As₄Ga₄HgS [#160] / r2SCAN+rVV10 / heat of formation: -0.41 eV per atom
CaO₄Y [#8] / r2SCAN+rVV10 / D_calc: 3.89 g/cc / energy above the lowest-energy combination of other phases: 115 meV per atom / cohesive energy of the solid: 5.64 eV per atom
GeMoO₄ [#12] / r2SCAN+U / volume per atom: 10.4 Å3/atom
BeCu₃Se₄ [#121] / r2SCAN / magnetic moment per atom: 0.00 μ_B/atom
B₃NiW₃ [#63], (131)-oriented surface, no spin / r2SCAN / surface energy γ: 3.28 J/m²
hcp Zn / r2SCAN+rVV10 / shear modulus G: 49 GPa / elastic modulus (E): 123 GPa; vs experiment: shear modulus 41.9 GPa (hcp, polycrystal, 293 K), Young's modulus 104.5 GPa (298 K, commercially pure)
Ni2Mn3O8 [C2/m] / r2SCAN+U+rVV10 / calculated min. direct gap: 2.06 eV
Cu5FeO8 [F-43m] / r2SCAN+U+rVV10 / heat of formation: -0.81 eV per atom
AlIrSr₂ [#160] / RPA on RPBE's orbitals, for r2SCAN's lowest face / γ_RPA: 0.33 J/m²
inverse spinel In₂MgS₄ [#74] / LDA / volume per atom: 21.3 Å3/atom; vs experiment: In2MgS4 (Fd-3m): volume 21.80 Å³/atom (diffraction)
N₃YZr₂ [#139] / r2SCAN / shear modulus G: 159 GPa / elastic modulus (E): 386 GPa
CaMgAl3 [I-4m2], (110) surface / r2SCAN / surface energy γ: 1.00 J/m²
TiV2O7 [Pa-3], Sn on V's site / r2SCAN, against HSE06's band edges / donor level below the CBM: 2.09 eV / acceptor ionization energy: 1.34 eV / deepest defect level measured from the nearest band edge: 1.34 eV
Sc2TiO5 [Cmcm] / r2SCAN / volume per atom: 12.5 Å3/atom
CaLaNbO₆Sr [#7] / G0W0@r2SCAN (with r2SCAN's spin-orbit coupling added) / calculated smallest direct gap from G0W0 with spin-orbit coupling: 5.88 eV / calculated G0W0+SOC direct–fundamental gap difference: 0.11 eV
Ac₄GeTe₃ [#65] / r2SCAN+rVV10 / D_calc: 7.67 g/cc / energy above the lowest-energy combination of other phases: 4 meV per atom / cohesive energy of the solid: 5.00 eV per atom / N(EF): 0.39 per eV per atom